Computed values

DFT-PBE gives orthorhombic Fe2PtPd intermetallic [Pmmm, no. 47] a density of states within about 0.2 eV of the Fermi level of 0.687 states/eV per atom, a spin polarisation near the Fermi level of -50.75 % and a largest spin moment on one atom of 2.953 μB. EAM (force field) gives trigonal Ni2Al intermetallic [P-3m1, no. 164] (uniaxially strained by +4.5% along [11-20]) a volume of 11.1 Å³/atom. DFT-PBEsol predicts that CdI2-type RhTe2 (remark: doubtful: it includes the strain energy of another functional's geometry) has a formation energy of -0.42 eV/atom. DFT-PBEsol gives monoclinic HgSeTeZn [P2, no. 3] (ε_biax = +3% in the (001) plane) a lattice constant a of 7.544 Å, a lattice constant b of 4.411 Å, a lattice constant c of 9.328 Å, a density of 7.584 g/cm³, a mean distance to the nearest neighbour of 2.562 Å and a shortest distance from Zn to its first shell of neighbours of 2.422 Å. PW91 predicts that orthorhombic Ru2CuNi intermetallic [Pmmm, no. 47] (ε_biax = +3% in the (001) plane) has a density of states within about 0.2 eV of the Fermi level of 1.092 states/eV per atom and a mean Fermi velocity of 3.466 10⁵ m/s. GFN1-xTB (tight binding) predicts that 3R-NbSe2 [R3m, no. 160] has a volume of 17.6 Å³/atom. In the lab, it shows a volume of 21.62 Å³/atom (diffraction). DFT (LDA) predicts that orthorhombic Fe2MnPd2Ni3 intermetallic [Pmm2, no. 25] (remark: not the ground state) has a density of states within about 0.2 eV of the Fermi level of 0.966 states/eV per atom, a spin polarisation near the Fermi level of -64.49 % and a largest spin moment on one atom of 3.610 μB. HSE06@PBE predicts that hexagonal NaNbS2 (sodium niobium sulfide) [P63/mmc, no. 194] (ε_biax = +3% in the (10-10) plane) has a calculated band gap of 0.83 eV. DFT-PBEsol predicts that a 2D form of HfZrSnSe6 (hafnium zirconium tin selenide) has a lattice constant a of 6.516 Å, a mean distance to the nearest neighbour of 2.672 Å and a height between the outermost atoms of 3.171 Å. r2SCAN+D3(BJ) predicts that double perovskite Ca2O6SiTi (ε_biax = +3% in the (001) plane) has an energy relative to the unstrained cell of 22.54 meV/atom and a mean in-plane stress, positive in tension of 11.30 GPa. r2SCAN+rVV10 gives trigonal SeTe3Ti2 [P3m1, no. 156] a calculated band gap of 0.00 eV. DFT-PBEsol gives orthorhombic GeO8Si2Sn [Imm2, no. 44] (ε_biax = +2.4% in the (100) plane) a longest distance from Ge to its first shell of neighbours of 1.967 Å and a strain normal to the (100) plane of -0.940 %. GFN1-xTB (tight binding) predicts that Pb6SeTe5 [C2/m] has a shear modulus (Hill average) of 48.14 GPa, a Young's modulus (Hill average) of 123.5 GPa, a Poisson's ratio (Hill average) of 0.282, a longitudinal speed of sound in a polycrystal of 4.142 km/s, a transverse speed of sound in a polycrystal of 2.281 km/s and an elastic Debye temperature of 245.5 K. DFT-PBEsol gives monoclinic CaZn2N2 (calcium zinc nitride) [P2/m, no. 10] a formation energy of -0.22 eV/atom. DFT-PBEsol gives cubic HfZr3S8 (hafnium zirconium sulfide) [P-43m, no. 215] (remark: doubtful) a mean electronic relative permittivity of 14.05 and a long-wavelength refractive index (mean over directions) of 3.748. MACE-MPA-0 (machine-learned potential) predicts that rhombohedral Cu2NiAg intermetallic [R3m, no. 160] has a shear modulus (Hill average) of 44.81 GPa, a Young's modulus (Hill average) of 120.1 GPa, an elastic constant C11 of 210.2 GPa, an elastic constant C12 of 100.4 GPa, an elastic constant C13 of 75.20 GPa and an elastic constant C33 of 205.1 GPa. PET-OMat-S (machine-learned potential) predicts that cubic Ta6AgAl intermetallic [Pm-3, no. 200] (ε_biax = -0.75% in the (001) plane) has a volume of 17.6 Å³/atom. PBE+D3(BJ) gives monoclinic In2GaAlO6 (indium gallium aluminum oxide) [Cm, no. 8] (remark: doubtful) a hole mass (harmonic mean over directions) of 3.731 m_e. LAK predicts that tetragonal PbSSeSn [P4/mmm, no. 123] (+2% strain along [110], no Poisson relaxation) has an energy relative to the unstrained cell of 3.622 meV/atom and a uniaxial stress, positive in tension of 1.970 GPa. PET-OMat-S (machine-learned potential) gives trigonal CdHgS2 (cadmium mercury sulfide) [P3m1, no. 156] (uniaxially strained by -2% along [11-20]) a volume of 26.4 Å³/atom. DFT-r2SCAN gives orthorhombic ZrTiSi4 (zirconium titanium silicide) [F222, no. 22] (ε_biax = -1.6% in the (010) plane) a lattice constant a of 4.871 Å, a lattice constant b of 8.524 Å, a lattice constant c of 8.633 Å, a density of 4.659 g/cm³, a mean distance to the nearest neighbour of 2.560 Å and a shortest distance from Si to its first shell of neighbours of 2.539 Å. HSE06@PBE predicts that a 2D form of BiInSe3 (bismuth indium selenide) (uniaxial strain of +2.4% in the sheet plane, transverse to the shortest primitive vector) has a calculated smallest direct gap of 1.224 eV. r2SCAN+D3(BJ) gives tetragonal LaAlPb intermetallic [I41md, no. 109] a density of states within about 0.2 eV of the Fermi level of 0.346 states/eV per atom. PET-OMat-S (machine-learned potential) gives Mg3ZnO4 [Pm-3m] (+1% uniaxial strain along [110], other dimensions held) an energy relative to the unstrained cell of 0.880 meV/atom and a uniaxial stress, positive in tension of 2.877 GPa. rSCAN predicts that AuSbAsBr [P3m1] (at 2 GPa) has a density of states within about 0.4 eV of the Fermi level of 0.430 states/eV per atom. SevenNet-l3i5 (machine-learned potential) gives tetragonal NbVN2 (niobium vanadium nitride) [P4/mmm, no. 123] a formation energy of -0.90 eV/atom. DFT-PBEsol gives Zn2SSe [R3m] a lattice constant a of 3.887 Å, a lattice constant c of 19.06 Å, a density of 4.828 g/cm³, a mean distance to the nearest neighbour of 2.350 Å, a shortest distance from S to its first shell of neighbours of 2.317 Å and a longest distance from S to its first shell of neighbours of 2.355 Å. AM05 gives Ni2SiO4 [Fd-3m] (+2.4% biaxial strain in the (111) plane, other dimensions held) a largest spin moment on one atom of 1.551 μB. As measured, unstrained Ni2SiO4 (Pnma) has an ordered moment of 2.03 μB (for Ni, 2 K, neutron powder diffraction). DFT-PBE gives orthorhombic ScCrH2 (scandium chromium hydride) [Pmmm, no. 47] (with the lattice vectors of ScVH2) a calculated band gap of 0.00 eV. DFT-r2SCAN predicts that monoclinic YAl3O6 (yttrium aluminum oxide) [C2/m, no. 12] (ε_biax = -2.4% in the (001) plane) has a calculated smallest direct gap of 5.608 eV. DFT-PBEsol predicts that NaCO2 [P21/c] (+0.5% uniaxial strain along [010]) (remark: without LO-TO splitting) has a highest zone-center phonon of 1642 cm-1. In experiments on unstrained NaCO2 (P21/c), the highest zone-centre phonon is 1643 cm⁻¹ (Raman microprobe). DFT-r2SCAN predicts that ZnBi2GeO6 [R3] (remark: doubtful: it includes the strain energy of another functional's geometry) has a formation energy of -1.55 eV/atom.